First-principles data

formula & symmetry & system & functional & remark & result & measured \\
\hline
Zr9O2N4 & P-3c1 & (10-10) surface & PBEsol & - & surface energy 2.2 J/m2 & - \\
pyrochlore samarium zirconate & - & - & r2SCAN & - & elastic shear modulus 96 GPa; Young's modulus 245 GPa & shear modulus = 91 GPa (ultrasonic pulse-echo), Young's modulus = 231 GPa (powder) \\
orthorhombic Sr₃Al₃Si₂ (strontium aluminum silicide) & Cmcm & (001)-oriented surface, slab: large & the study of adsorption in BEEF-vdW (on RPBE's structures) & - & BEEF-vdW error estimate for E_ads(Cl) 0.28 eV & - \\
stannite-type silver zinc tin sulfide & - & neutral sulfur vacancy (VS) & r2SCAN & - & change in total supercell magnetisation on introducing a vacancy 0.00 μB & - \\
Ta2N & P42/mnm & (100) surface & r2SCAN & perhaps lowered by a distortion & surface energy 2.4 J/m2 & - \\
tetragonal Ag₁₆AlB₁₅Se₃₂ & I4̄ & - & r2SCANh & - & density 5.96 g/cc; energy relative to competing phases 49 meV per atom & - \\
trigonal NiGeTeO₆ & P312 & ion: Cu, by: interstitial, directions: 1 & HSE06 (on a learned potential's structures, which DFT didn't relax again where its forces were small, with any size correction from that potential's own relaxations, and in HSE06's lattice) & here with no correction for the supercell's size & HSE06 migration barrier of interstitial Cu along the lowest-energy path 0.781 eV & - \\
Ag2CdGeTeSe3 & Cm & - & HSE06 & - & Nv*K* for holes (HSE06) 1.3; HSE06 hole effective mass along the lightest direction 0.19 m_0; largest eigenvalue of the HSE06 hole effective mass tensor 2.76 m_0; smallest HSE06 direct gap between the top two valence bands near the band edge 0.16 eV; assured hole Fermi surface complexity factor (HSE06) 1.3; assured valence-band density of states effective mass at the HSE06 level 0.52 m_0 & - \\
tetragonal ordered Zr₀.₅Ti₁.₅As (001) & I4mm & - & the study of adsorption in HSE06+D4 (starting from r2SCAN's structures) & - & adsorption energy E_ads of OH calculated using HSE06 with the D4 dispersion correction -1.80 eV; Cl* adsorption energy ΔE_ads (hybrid DFT, HSE06+D4) -2.63 eV; HSE06-D4 adsorption energy of Cl relative to that of OH -0.83 eV & - \\
Ni2VTe3 & P21/m & - & r2SCAN & - & bulk modulus B 24 GPa & - \\
orthorhombic Sc₄ZrN₅ (scandium zirconium nitride) & Immm & (010)-oriented surface & r2SCAN & - & adsorption energy of intact H₂ (r²SCAN) -0.10 eV & - \\
defect chalcopyrite cadmium indium telluride & - & - & HSE06 & - & computed energy gap 1.7 eV & band gap = 1.15 eV (indirect) \\